Simulation summary

Calculations on PbZnSSe (R3m) with PBE (remark: doubtful) yield a reciprocal of the direction-averaged inverse hole effective mass of 0.683 m0. Calculations on BaSc2Si2 (P4mm) with WC yield a reciprocal of the direction-averaged inverse hole effective mass of 1.641 m0. Calculations on CdI2-type stannic selenide (+5.4% shear strain between [1-100] and [0001]) with LDA (remark: doubtful) yield a reciprocal of the direction-averaged inverse hole effective mass of 0.998 m0. With r2SCAN, we obtain for Li₅PS₄Cl₂ (Amm2) (+0.75% uniaxial strain along [010]) a reciprocal of the direction-averaged inverse hole effective mass of 1.550 m0. Calculations on Mg₂ZnO₃ (P3m1) (-2.4% biaxial strain in the (0001) plane, other dimensions held) with r2SCAN yield a reciprocal of the direction-averaged inverse hole effective mass of 1.105 m0, an E(ε) − E(0) of 14.80 meV/atom and a mean biaxial stress (tension positive) of -8.584 GPa. Calculations on HfSnS₄ (P3m1) (+2% biaxial strain in the (0001) plane, other dimensions held) with PBE yield a reciprocal of the direction-averaged inverse hole effective mass of 0.846 m0. With PBEsol, we obtain for yttrium orthoniobate (YNbO₄) (P2₁) (+2.25% uniaxial strain along [001]) a reciprocal of the direction-averaged inverse hole effective mass of 1.844 m0, an E(ε) − E(0) of 3.205 meV/atom and a tension-positive uniaxial stress of 3.946 GPa. With LAK, we obtain for ferroelectric orthorhombic hafnium(IV) oxide a reciprocal of the direction-averaged inverse hole effective mass of 1.971 m0. With RPBE, we obtain for Na₃AgS₂ (Ibam) (+0.5% biaxial strain in the (001) plane) (remark: doubtful) a reciprocal of the direction-averaged inverse hole effective mass of 1.481 m0. Calculations on YScInN₃ (P3m1) with PBE (remark: doubtful) yield a reciprocal of the direction-averaged inverse hole effective mass of 0.430 m0. With PBE, we obtain for β-Si3N4 (P63/m) a reciprocal of the direction-averaged inverse hole effective mass of 1.042 m0. Calculations on Li4TaBiNb2O12 (R3) (+3% uniaxial strain along [0001]) with rev-vdW-DF2 (remark: doubtful) yield a reciprocal of the direction-averaged inverse hole effective mass of 2.013 m0. With PBE, we obtain for Hf4SO7 (P1) (+2% uniaxial strain along [010]) a reciprocal of the direction-averaged inverse hole effective mass of 1.481 m0. With LAK, we obtain for cubic perovskite caesium lead bromide (+0.75% shear strain between [001] and [110]) a reciprocal of the direction-averaged inverse hole effective mass of 0.220 m0, an E(ε) − E(0) of 0.032 meV/atom and a shear stress σs of 0.030 GPa. Experiment gives unstrained CsPbBr3 (Pnma) a hole mass of 0.26 m_e (angle-resolved photoelectron spectroscopy). Calculations on molybdenum sulfoselenide (MoSeS) (P6̄m2) with RPBE yield a reciprocal of the direction-averaged inverse hole effective mass of 0.876 m0. Calculations on PbZrO3 (Amm2) (-2% uniaxial strain along [010]) with PBEsol yield a reciprocal of the direction-averaged inverse hole effective mass of 0.587 m0.